DFT results

* Mg2Pt in P6222: SCAN (remark: doubtful: it includes the strain energy of another functional's geometry) formation energy -0.88 eV/atom; vs observed: Mg2Pt (I4/mcm): formation enthalpy -195.6 kJ/mol (powder, 298 K, solution calorimetry in tin)
* Al1 In1 Sb2 in #31, ε<sub>biax</sub> = -0.75% in the (100) plane: SevenNet-l3i5 (machine-learned potential) energy relative to the unstrained cell 0.753 meV/atom, mean in-plane stress, positive in tension -0.484 GPa
* rock-salt SnTe in Fm-3m, +2% biaxial strain in the (001) plane, other dimensions held: PBEsol mean distance to the nearest neighbour 3.140 Å, shortest distance from Sn to its first shell of neighbours 3.140 Å, longest distance from Sn to its first shell of neighbours 3.203 Å
* Li3Ni4NbO8 in C2/m, no spin: PBE lattice constant a 11.84 Å, lattice constant b 5.594 Å, lattice constant c 5.512 Å, density 5.082 g/cm³, mean distance to the nearest neighbour 1.953 Å
* Hf1 Nb1 O8 Zr2 in #25, ε<sub>biax</sub> = +2.4% in the (001) plane: PBE lattice constant a 3.686 Å, lattice constant b 3.686 Å, lattice constant c 10.33 Å, density 6.883 g/cm³, mean distance to the nearest neighbour 2.090 Å, shortest distance from O to its first shell of neighbours 2.071 Å
* Au3 La1 in #225, keeping the Mg<sub>3</sub>La lattice: PBE (remark: without LO-TO splitting) highest zone-center phonon frequency 77 cm-1
* B1 Ga1 P2 in #156: SCAN mean electron effective mass 0.32 m_e
* B2 Co1 Fe1 in #31, -1.5% (010) biaxial strain, out-of-plane dimension fixed: revPBE calculated band gap 0.00 eV
* Ta2VMoC2 in P3m1: PET-OMAD-S (machine-learned potential) bulk modulus 238 GPa
* C1 N3 Zr4 in #221: MACE-MPA-0 (machine-learned potential) longitudinal speed of sound in a polycrystal 8.050 km/s, transverse speed of sound in a polycrystal 4.726 km/s, elastic Debye temperature 674.3 K
* Ge2 Hf1 Ti1 in #65: MACE-MPA-0 (machine-learned potential) (remark: without LO-TO splitting) highest zone-center phonon frequency 261 cm-1
* beta-tridymite SiO<sub>2</sub> in #194, ε<sub>biax</sub> = -1% in the (0001) plane: PBEsol mean electron effective mass 0.60 m_e; vs observed: SiO2 (amorphous): electron mass 0.5 m_e (film, tunnelling effective mass, thermally grown thin oxide, Fowler-Nordheim tunnelling)
* Sn1 Ta1 Te4 in #10: PBE+D3(BJ) density of states within about 0.2 eV of the Fermi level 0.423 states/eV per atom
* CdHgBeTe3 in P3m1: RPBE hole mass (harmonic mean over directions) 0.163 m_e
* Al1 As3 Ga2 in #156: GW (G0W0 from LDA) calculated band gap 1.21 eV
* Cr5 N6 Ta1 in #187: PET-OMat-S (machine-learned potential) (remark: without LO-TO splitting) highest zone-center phonon frequency 655 cm-1
* Li2TiWO6 in R3: PBE calculated band gap 3.63 eV
* S1 Se1 Sn1, nanosheet, keeping the TiSSe lattice: PBE mean distance to the nearest neighbour 2.575 Å, height between the outermost atoms 3.276 Å, mean distance from the Sn site to its 6 nearest neighbours 2.592 Å
* ThIr2Si2 in P4/nmm, +3% biaxial strain in the (001) plane, other dimensions held: rev-vdW-DF2 density of states within about 0.2 eV of the Fermi level 0.523 states/eV per atom
* Co1 Mn1 Ni3 Pt3 in #25: PBE calculated band gap 0.00 eV
* Cu3Au-type ScIr<sub>3</sub>: WC density of states within about 0.2 eV of the Fermi level 1.012 states/eV per atom, mean Fermi velocity 4.063 10⁵ m/s
* Ag1 Sn2 in #225: PBEsol bulk modulus 66 GPa
* Cd1 Pb1 Te2 in #156: TPSS mean electron effective mass 0.34 m_e
* TaW2Mo2C5 in P3m1, at 3 GPa: r²SCAN volume 10.5 Å³/atom